DFT results

orthorhombic perovskite lanthanum chromite by r²SCAN → atomic volume 11.7 A^3/atom [measured: volume = 11.68 Å³/atom (11 K, diffraction)]